Computed values

| Compound | Symmetry | Case | expt. | Functional | Remark | Result |
|---|---|---|---|---|---|---|
| tetragonal N1 Pt1 Sr2 Zn1 | P4/mmm | - | - | r2SCAN meta-GGA | - | theoretical band gap 0.00 eV |
| tetragonal Ga1 Hg2 Na1 S4 | I-42m | - | - | BLYP | - | formation enthalpy -0.70 eV per atom |
| aluminium antimonide (AlSb) | - | - | formation enthalpy = -0.26 eV/atom | PBEsol+D3 | - | formation enthalpy -0.11 eV per atom |
| cubic lead(II) metasilicate (PbSiO3) | Pm-3m | (001) plane strained biaxially by -3% | - | DFT (PBEsol) | - | E_strain 17.66 meV atom⁻¹; direction-averaged in-plane stress σ_ip (positive for tension) -9.763 GPa |
| Hf2CSn MAX phase | - | strained +2.25% in shear between [1-100] and [0001] | - | r2SCAN meta-GGA | - | lowest q = 0 optical phonon frequency ν_opt (minus sign if imaginary) 52.02 cm-1 |
| InGa2AlP4 | I-42m | - | - | SevenNet-0 (machine-learned potential) | - | formation enthalpy -0.43 eV per atom |
| D022 TaPd3 | - | - | - | DFT (PBEsol) | - | near-Fermi-level density of states (DOS, window half-width ≈ 0.2 eV) 0.354 states/eV per atom; mean carrier speed at the Fermi energy 5.319 10⁵ m/s; direction-averaged ω_p 4.472 eV; Drude ħω_p (ab-plane component) 4.662 eV; intraband plasma energy for polarisation parallel to the c axis 4.065 eV; direction-averaged ρλ 14.87 10⁻¹⁶ Ω m² |
| Au4AgIn | C2/m | -0.8% uniaxial strain along [001] | - | r2SCAN meta-GGA | - | a 4.997 Å; unit cell dimension b 9.093 Å; lattice parameter c 4.950 Å; mass per unit volume 15.49 g/cm^3; average nearest-neighbor distance 2.896 Å; shortest center-to-vertex distance in the Ag coordination polyhedron 2.894 Å |
| α-TeO2 | P41212 | - | highest zone-centre phonon = 786 cm⁻¹ (single crystal, 85 K, Raman scattering) | r2SCAN meta-GGA | without LO-TO splitting | highest Γ-point phonon frequency 780 cm-1 |
| monoclinic Ag1 Ca1 La1 Se3 | P2_1/m | - | - | TASK | - | electron effective mass m* 0.54 mₑ |
| rhombohedral Cu2 In4 Ni1 | R-3m | (0001) plane strained biaxially by +2% | - | PET-MAD-S 1.6 (machine-learned potential) | - | lowest q = 0 optical phonon frequency ν_opt (minus sign if imaginary) 64.89 cm-1 |
| orthorhombic Ni2 W1 | Immm | +2% equibiaxial strain in (001), other strain components zero | - | r2SCAN meta-GGA | - | lowest q = 0 optical phonon frequency ν_opt (minus sign if imaginary) 126.0 cm-1 |